Calculated properties

According to PBEsol, As2 Co2 Cs1 (space group I4/mmm) has a cell volume per atom of 20.8 Å3/atom.

According to PET-MAD-S 1.6 (machine-learned potential), Zn3InGaO6 (space group R3m) (+1.5% uniaxial strain along [0001]) has a cell volume per atom of 11.8 Å3/atom.

According to r2SCAN, ordered In$_{0.5}$Ga$_{0.25}$Al$_{0.25}$N (space group Cm) has a cell volume per atom of 13.1 Å3/atom.

At the PET-OMAD-S (machine-learned potential) level, Ba1 Cd2 P2 (space group P$\bar{3}$m1) shows a cell volume per atom of 24.8 Å3/atom.

According to PBE, F1 K2 Te2 Y1 (space group Cmmm) has a cell volume per atom of 32.0 Å3/atom.

According to r2SCAN, Zr3CN2 (space group C2/m) has a cell volume per atom of 12.4 Å3/atom.

According to PBEsol, PdPtTe2 (space group P-3m1) (+2.4% uniaxial strain along [1-100]) has a cell volume per atom of 21.2 Å3/atom.

According to LDA, Ag2 Cu1 Pb1 (space group P$\bar{6}$m2) (at 4 GPa) has a cell volume per atom of 17.3 Å3/atom.

At the PW91 level, cubic perovskite SrSnO$_{3}$ (at 7.5 GPa) shows a cell volume per atom of 13.1 Å3/atom. In experiments on SrSnO3 (Pnma) at ambient pressure, the volume is 13.13 Å³/atom (diffraction).

According to PET-OMAD-S+D3(BJ) (machine-learned potential), 2H-SnS2 (space group P-3m1) has a cell volume per atom of 21.0 Å3/atom.

At the LDA level, Sc2Sb2Se3Te3 (space group R3m) shows a cell volume per atom of 26.5 Å3/atom.

At the SevenNet-0 (machine-learned potential) level, Al5 Cu1 Ru1 (space group P$\bar{6}$m2) shows a cell volume per atom of 15.1 Å3/atom.

At the SevenNet-l3i5 (machine-learned potential) level, Lu2TiAlO6 (space group Fm-3m) shows a cell volume per atom of 10.7 Å3/atom.

At the LDA level, Cu1 Ge1 In1 S4 (space group I$\bar{4}$) (+1.2% biaxial strain in the (001) plane) shows a cell volume per atom of 21.1 Å3/atom.

At the PBE level, fcc Cu shows a cell volume per atom of 11.9 Å3/atom. In the lab, Cu (Fm-3m) shows a volume of 11.83 Å³/atom (diffraction).

At the MACE-MPA-0 (machine-learned potential) level, Co2 Fe3 Mn1 (space group Cmmm) shows a cell volume per atom of 11.5 Å3/atom.